Simulation summary

Formula & Symmetry & Case & Theory & Remark & Result & experimental value \\
\hline
PbMg2SeTe2 & Imm2 & +2% uniaxial strain along [010] & r2SCAN & - & E(ε) − E(0) 0.937 meV/atom; uniaxial tensile stress (negative in compression) 0.415 GPa & - \\
Al$_{3}$As$_{6}$Ga$_{2}$In & Cm, No. 8 & -1% equibiaxial strain in (001) & revPBE+D3(BJ) & - & calculated E$_{g}$ 0.76 eV & - \\
AlGaO$_{3}$ & R3c, No. 161 & +2% equibiaxial strain in (11$\bar{2}$0) & r2SCAN+D4 & - & calculated E$_{g}$ 4.38 eV & AlGaO3 (alloy, R-3c): band gap 6.45 eV (film, XPS energy-loss onset) \\
ordered In$_{0.6}$Ga$_{0.4}$Sb & R3m, No. 160 & -0.75% equibiaxial strain in (0001) & PBEsol & - & lattice parameter a 4.463 Å; lattice constant c 55.44 Å; density 5.692 g cm⁻³; nearest-neighbor distance averaged over all atoms 2.711 Å; shortest In–neighbor distance in the first coordination shell 2.776 Å; longest In bond length in the first coordination shell 2.819 Å & - \\
B2 AuCd & - & - & PBEsol & without LO-TO splitting & top zone-centre optical mode 124 cm-1 & - \\
hcp Pt & - & - & PBEsol & without LO-TO splitting & top zone-centre optical mode 181 cm-1 & - \\
In3AlGaN2Sb3 & Cm & - & r2SCAN & doubtful: it includes the strain energy of another functional's geometry & E$_{form}$ -0.08 eV/atom & - \\
cristobalite-type BO$_{4}$P & I$\bar{4}$, No. 82 & - & PBEsol+D3(BJ) & - & calculated minimum vertical band gap 7.709 eV & - \\
AlCuTe$_{2}$ & - & sheet & PBEsol & doubtful & reciprocal of the direction-averaged inverse hole effective mass 0.358 m_0 & - \\
Co$_{2}$NiP$_{2}$Rh & P$\bar{6}$2m, No. 189 & - & LDA & - & net magnetization 0.03 Bohr magnetons per atom & - \\
rock salt AlN & - & uniaxial strain ∥ [111]: +2%, transverse dimensions constant & PBEsol & - & lowest q = 0 optical phonon frequency ν$_{opt}$ (minus sign if imaginary) 436.1 cm-1 & - \\
O$_{4}$TaY & C2/m, No. 12 & - & PBE0@PBE & - & calculated minimum vertical band gap 6.917 eV & O4TaY (C2/c): optical gap 5.0 eV (single crystal, absorption edge from Tauc plots of polarized transmittance) \\
Ni6InAs & P4/mmm & - & PBEsol & - & lattice parameter a 3.613 Å; lattice constant c 7.199 Å; density 9.572 g cm⁻³; nearest-neighbor distance averaged over all atoms 2.494 Å; shortest In–neighbor distance in the first coordination shell 2.555 Å; longest In bond length in the first coordination shell 2.629 Å & - \\
HSi & P$\bar{3}$m1, No. 164 & - & LDA & - & elastic stiffness constant C$_{33}$ 16.86 GPa; elastic stiffness constant C$_{44}$ 14.05 GPa; VRH Poisson's ratio 0.186 & - \\
A15 AlV$_{3}$ & - & - & PBE & - & D(E) averaged from about 0.2 eV below to about 0.2 eV above E$_{F}$ 1.929 states/eV per atom & - \\
Na$_{3}$S$_{3}$SbSe & R3m, No. 160 & -1.5% equibiaxial strain in (0001) & PBE+D3 & - & reciprocal of the direction-averaged inverse hole effective mass 0.935 m_0 & - \\
AuTlSe2 & I-4m2 & - & r2SCAN & - & E$_{form}$ -0.02 eV/atom & - \\
As$_{2}$Mg$_{3}$O$_{2}$Pb$_{2}$ & I4/mmm, No. 139 & - & PBEsol & - & compression modulus 69 GPa & - \\
fluorite TiO2 & Fm-3m & - & PBE & - & reciprocal of the direction-averaged inverse hole effective mass 0.575 m_0 & TiO2 (anatase, I41/amd): hole mass 0.8 m_e (298 K) \\
AgW$_{6}$ & Fmmm, No. 69 & +1.6% equibiaxial strain in (100) & GFN1-xTB (tight binding) & - & average volume per atom 17.7 Å³/atom & - \\
Ni$_{4}$PdPt & R$\bar{3}$m, No. 166 & - & EAM (force field) & - & average volume per atom 13.3 Å³/atom & - \\
CuO & P4$_{2}$/mmc, No. 131 & [001] axis strained uniaxially by +1.2% & LDA & - & average volume per atom 10.5 Å³/atom & unstrained CuO (C2/c): volume 9.85 Å³/atom (diffraction) \\
As$_{10}$FeRe$_{3}$ & P$\bar{1}$, No. 2 & - & PBE & - & average volume per atom 18.4 Å³/atom & - \\
AlMo$_{4}$W$_{3}$ & P2, No. 3 & - & PET-MAD-S 1.6 (machine-learned potential) & - & average volume per atom 15.7 Å³/atom & - \\